{"compound": "kagome-staircase nickel orthovanadate", "method": "HSE06", "elastic constant C33 [GPa]": 238, "elastic constant C44 [GPa]": 66.2, "elastic constant C66 [GPa]": 67.8}
{"compound": "BiCu3O2(SeO3)2Cl", "space_group": "Pmmn", "method": "B3LYP", "formation energy per atom [eV per atom]": -0.91}
{"compound": "half-Heusler GdPdBi", "method": "r²SCAN+D3", "formation energy per atom [eV per atom]": -1.03}
{"compound": "sodium magnesium trifluoride", "space_group": "Pnma", "measured": "volume 11.18 Å³/atom (293 K, diffraction)", "method": "HSE06+D3", "volume per atom [Å³ per atom]": 10.9}
{"compound": "2H-WSe2", "space_group": "P63/mmc", "measured": "highest zone-centre phonon 310 cm⁻¹ (resonant Raman scattering)", "method": "optB86b-vdW", "remark": "without LO-TO splitting", "ω_max(Γ) [1/cm]": 301}
{"compound": "cubic silver tungsten oxide", "measured": "Ag2WO4 (phase not stated): formation enthalpy -221.2 kcal/mol (298 K)", "method": "r²SCANh", "formation energy per atom [eV per atom]": -1.39}
{"compound": "calcium magnesium disilicate diopside", "measured": "formation enthalpy -3206.2 kJ/mol (diopside, 298 K)", "method": "revPBE", "formation energy per atom [eV per atom]": -2.76}
{"compound": "orthorhombic palladium disulfide", "space_group": "Pbca", "measured": "formation enthalpy -81.2 kJ/mol (298 K)", "method": "MACE-MPA-0 (a learned potential that was trained on PBE), at its own relaxed structure and not DFT's", "formation energy per atom [eV per atom]": -0.27}
{"compound": "lithium gallium oxide", "space_group": "Pna21", "method": "HSEsol", "elastic constant C33 [GPa]": 164, "elastic constant C44 [GPa]": 54.8, "elastic constant C66 [GPa]": 55.1}
{"compound": "diindium tritelluride", "space_group": "Imm2", "measured": "In2Te3 (F-43m): formation enthalpy -191.6 kJ/mol (298.15 K)", "method": "RPBE", "formation energy per atom [eV per atom]": -0.34}
{"compound": "NaAlGe", "space_group": "P4/nmm", "method": "r²SCAN", "formation energy per atom [eV per atom]": -0.26}
{"compound": "Pt2B", "space_group": "P63/mmc", "method": "HSE06+D3", "magnetic moment per atom [μB per atom]": 0.00}
{"compound": "calcite-type FeBO3", "space_group": "R-3c", "method": "vdW-DF-cx", "remark": "in its own antiferromagnetic order", "magnetic moment per atom [μB per atom]": 0.00}
{"compound": "NiAs-type AuSn", "measured": "volume 22.35 Å³/atom (diffraction)", "method": "r²SCAN+D4", "volume per atom [Å³ per atom]": 22.7}
{"compound": "chalcopyrite CuAlSe2", "space_group": "I-42d", "measured": "band gap 2.71 eV (chalcopyrite)", "method": "r²SCANh", "calculated band-gap energy [eV]": 2.24}
{"compound": "MnI2", "space_group": "P-3m1", "method": "revPBE+D3", "remark": "D3 may have made this false", "volume per atom [Å³ per atom]": 31.2}
{"compound": "L12 Pd3Sn", "space_group": "Pm-3m", "measured": "a = 3.976 Å (diffraction)", "method": "AM05", "unit-cell edge length a [Å]": 3.968}
{"compound": "Ba3InS4Cl", "space_group": "I4/mcm", "measured": "a = 8.361, c = 14.381 Å (296 K, diffraction)", "method": "MS2", "unit-cell edge length a [Å]": 8.376, "lattice constant c [Å]": 14.451}
{"compound": "dithallium tritelluride", "space_group": "Cc", "measured": "Tl2Te3 (C2/c): band gap 0.68 eV", "method": "HSEsol", "calculated minimum direct energy gap [eV]": 1.10}
{"compound": "Cs2HgSe2", "space_group": "Pbam", "system": "on the r2SCAN+rVV10 structure", "measured": "band gap 2.9 eV (powder, diffuse reflectance)", "method": "G0W0@r²SCAN", "calculated band-gap energy [eV]": 3.74}
{"compound": "RbCaF3", "space_group": "Pm-3m", "method": "PBEsol", "formation energy per atom [eV per atom]": -3.46}
{"compound": "skutterudite rhodium triarsenide", "method": "optB88-vdW", "G_iso [GPa]": 72.7, "orientation-averaged Young's modulus [GPa]": 180, "effective isotropic Poisson ratio": 0.238, "elastic constant C11 [GPa]": 220, "elastic constant C12 [GPa]": 62.1, "elastic constant C13 [GPa]": 62.1}
{"compound": "NaCl-type lithium iodide", "measured": "shear modulus 10.89 GPa (rock salt, single crystal, 295 K, Hill average of single-crystal constants, ultrasonic pulse), Young's modulus 27.45 GPa (NaCl structure, polycrystal, 298 K, Voigt-Reuss-Hill average of single-crystal constants, from single-crystal elastic constants), Poisson's ratio 0.261 (rock salt, single crystal, 295 K, Hill average of single-crystal constants, ultrasonic pulse), C11 29.07 GPa (NaCl type, single crystal, 295 K), C12 14 GPa (rock salt, single crystal)", "method": "r²SCAN0", "G_iso [GPa]": 13.8, "orientation-averaged Young's modulus [GPa]": 33.9, "effective isotropic Poisson ratio": 0.229, "elastic constant C11 [GPa]": 35.8, "elastic constant C12 [GPa]": 13.4, "elastic constant C13 [GPa]": 13.4}
{"compound": "rhombohedral indium(II) selenide", "measured": "formation enthalpy -118 kJ/mol (rhombohedral, 298 K)", "method": "RPBE", "remark": "it relaxed far from the starting structure", "formation energy per atom [eV per atom]": -0.53}
{"compound": "pyrite-type nickel disulphide", "space_group": "Pa-3", "method": "B3LYP", "calculated minimum direct energy gap [eV]": 2.52}
{"compound": "monoclinic chromium monosulfide", "measured": "CrS (P63/mmc): volume 14.81 Å³/atom (diffraction)", "method": "r²SCANh", "volume per atom [Å³ per atom]": 17.2}
{"compound": "zinc-blende InP", "space_group": "F-43m", "measured": "Debye temperature 321 K (zincblende, 300 K)", "method": "r²SCANh", "ΘD [K]": 310}
{"compound": "(NH4)6Sb4(SO4)3F12", "space_group": "P3", "measured": "static permittivity 7.6 (single crystal, along a, independent of temperature)", "method": "r²SCAN+D3", "static dielectric constant ε0": 8.1}
{"compound": "rocksalt samarium(II) telluride", "space_group": "Fm-3m", "system": "4f electrons treated as valence", "measured": "Debye temperature 151 K (NaCl type, 298 K, diffraction, X-ray Debye-Waller factors)", "method": "PBE", "longitudinal sound velocity [km/s]": 3.17, "transverse sound velocity [km/s]": 1.89, "ΘD [K]": 185}
{"compound": "c-boron nitride", "measured": "BN (hexagonal (h-BN), P63/mmc): smallest direct gap 6.4 eV (film, 300 K, photocurrent spectroscopy)", "method": "HSE06+D3", "calculated minimum direct energy gap [eV]": 10.72}
{"compound": "ThSi2-type barium digermanide", "method": "PBEsol", "formation energy per atom [eV per atom]": -0.57}
{"compound": "Ca4Al6WO16", "space_group": "I-43m", "method": "HSEsol", "formation energy per atom [eV per atom]": -3.07}